First-principles data

NaMgPO4 (I-4), at 20 GPa by PET-OMat-S (machine-learned potential) => mean atomic volume 11.3 A^3/atom [experiment: NaMgPO4 (P212121) at ambient pressure: volume = 10.93 Å³/atom (293 K, diffraction)]
wurtzite BeTe, (0001) plane strained biaxially by +2.4% by GFN1-xTB (tight binding) => mean atomic volume 22.3 A^3/atom
ordered TaW1.5Mo0.5 (Amm2) by r²SCAN => mean atomic volume 16.4 A^3/atom
AuInSb2 (P4mm) by r²SCAN => mean atomic volume 24.3 A^3/atom
NbAg5 (P4/mmm) by GGA-PBEsol => mean atomic volume 16.7 A^3/atom
BaZn (Pm-3m) by AM05 => mean atomic volume 32.2 A^3/atom
WSTe (R3m), (0001) plane strained biaxially by +2% by rev-vdW-DF2 => mean atomic volume 22.8 A^3/atom
NiP2 (Pnnm) by GGA-PBEsol => mean atomic volume 13.4 A^3/atom [experiment: NiP2 (C2/c): volume = 14.50 Å³/atom (diffraction)]
InSb, uniaxially strained by +1.2% along [001] by PET-OMat-S (machine-learned potential) => mean atomic volume 36.6 A^3/atom [experiment: unstrained InSb (F-43m): volume = 33.98 Å³/atom (diffraction)]
AgCd2InS4 (I-42m) by PET-OMat-S (machine-learned potential) => mean atomic volume 25.7 A^3/atom
ZrNbRu (I4mm) by GGA-PBEsol => mean atomic volume 17.3 A^3/atom
TiCu2Al (Fm-3m) by HSE => mean atomic volume 13.5 A^3/atom [experiment: volume = 13.66 Å³/atom (diffraction)]